Computed values

With DFT-r2SCAN, we obtain for Ag2PbTiO4 (space group I-4m2) (remark: doubtful: it includes the strain energy of another functional's geometry) an enthalpy of formation of -1.38 eV atom⁻¹. With PBE+D3(BJ)+SOC, we obtain for Ga4Al2N5P (space group P3m1) a mean density of states in a window of roughly ±0.4 eV centred on EF of 0.049 states/eV per atom. With MACE-MPA-0 (machine-learned potential), we obtain for ordered MgSn0.5Ge0.5O3 (space group R3) (remark: without LO-TO splitting) an ω_max(Γ) of 634 1/cm. With rVV10, we obtain for Sn3Ge3SeS2Te3 (space group Cm) a unit cell dimension a of 7.336 angstrom, a cell length b of 12.71 angstrom, a lattice constant c of 7.709 angstrom, a density ρ of 5.359 g/cm³, a mean distance to the closest neighbouring atom of 2.831 angstrom and an interaxial angle β in the conventional cell of 108.5 deg. With WC, we obtain for chalcopyrite CuInSe2 (space group I-42d) a volume of 24.8 A^3/atom. Experiment gives CuInSe2 (I-42d) a volume of 24.29 Å³/atom (diffraction). With PET-OMat-S+D3(BJ) (machine-learned potential), we obtain for Zn7S5Se2 (space group R3m) a G_VRH of 32.08 GPa, an E_Hill of 83.77 GPa, an elastic stiffness constant C11 of 123.8 GPa, an elastic stiffness constant C12 of 49.53 GPa, an elastic stiffness constant C13 of 41.60 GPa and an elastic stiffness constant C33 of 134.0 GPa. Calculations on CdGeSb2Te5 (space group P3m1) (-2.25% biaxial strain in the (0001) plane) with rev-vdW-DF2 yield a volume of 29.7 A^3/atom. Calculations on α-Hf with PET-OMat-S (machine-learned potential) yield a volume of 22.4 A^3/atom. In the lab, it shows a volume of 22.35 Å³/atom (diffraction). With DFT-r2SCAN, we obtain for Mo4IrPt2Ag (space group Pmm2) (+0.75% biaxial strain in the (001) plane) a volume of 15.4 A^3/atom. Calculations on Ga4P2AsSb (space group R3m) with DFT-PBE yield a bulk modulus B of 61 GPa. Calculations on MgTe (space group Fm-3m) (+1.5% biaxial strain in the (001) plane) with PET-OMAD-S+D3(BJ) (machine-learned potential) yield a volume of 25.1 A^3/atom. Experimentally, unstrained MgTe (P63mc) has a volume of 32.42 Å³/atom (diffraction). Calculations on PtHgIn (space group P3m1) (-3.6% biaxial strain in the (0001) plane, other dimensions held) with rSCAN yield a mean density of states in a window of roughly ±0.2 eV centred on EF of 0.361 states/eV per atom.